Simulation summary

crystal, space group, expt., theory, result
CuUBaAs₃, #63, -, r2SCAN+rVV10, net moment 0.00 μB/atom
GaTlLi₂O₄, #121, -, r2SCAN, field gradient Vzz (Li) 0.08 ×10²¹ V/m²; field gradient's asymmetry (Li) 0.00; quadrupole coupling size (Li) 0.077 MHz; highest NQR line (Li) 0.039 MHz; field gradient Vzz (Tl) 18.9 ×10²¹ V/m²; field gradient's asymmetry (Tl) 0.00
RuScLaO₆, #149, -, r2SCAN, bulk modulus 135 GPa
Au2GaBi2, C2/m, -, r2SCAN, reflectance (450 nm) 72 %; reflectance (550 nm) 71 %; reflectance (633 nm) 72 %; reflectance (650 nm) 72 %
MgRb₂GeCl₆, #225, -, r2SCAN+rVV10, calculated least direct gap 3.81 eV
GaCdRbF₆, #74, -, r2SCAN, mean Bader basin volume (Rb) 27.6 Å³; mean Bader basin volume (Cd) 14.6 Å³; mean Bader basin volume (Ga) 6.3 Å³; mean Bader basin volume (F) 15.0 Å³
Zr5Ru4Cu, P4/mmm, -, r2SCAN, permittivity at 633 nm (ε1) 1.9; permittivity at 633 nm (ε2) 23
Rh₆CrW, #187, -, r2SCAN, mean Bader charge (W) 1.10 e; mean Bader charge (Cr) 1.03 e; mean Bader charge (Rh) -0.36 e
SrPtP2, Cmcm, -, r2SCAN, mean interband ε2 from 800 to 2500 nm 5.5
Ga₂Cu₄Ca₃, #12, -, r2SCAN, elastic constant (C46) 11.8 GPa
PbSn2I6, R-3m, -, r2SCAN+rVV10, distance to the next valence band 0.08 eV
CrFeCa₂O₅, #62, -, r2SCAN+U, electron density of states mass 12 m_e; effective density of conduction states at 300 K 9.8e+20 per cm³; distance to the next conduction band of its spin 0.00 eV; hole mass 3.4 m_e; hole density of states mass 5.0 m_e; effective density of valence states at 300 K 2.8e+20 per cm³
CaRh3Sn2, P6mm, -, r2SCAN, elastic constant (C11) 180 GPa; elastic constant (C12) 64.0 GPa; elastic constant (C13) 88.6 GPa; elastic constant (C33) 242 GPa; elastic constant (C44) 66.7 GPa
Mn2Si4O11, P-1, -, r2SCAN+U, energy above hull 80 meV/atom; density 3.37 g/cm³
PdSc₂Si₂, #12, -, HSE06, sizes of the largest moments within atomic spheres (Sc) 0.18 μB
Li3BN2, P21/c, Li3BN2 (P42/mnm): formation enthalpy -534 kJ/mol (give or take 0.029), r2SCAN, energy of formation -0.96 eV/atom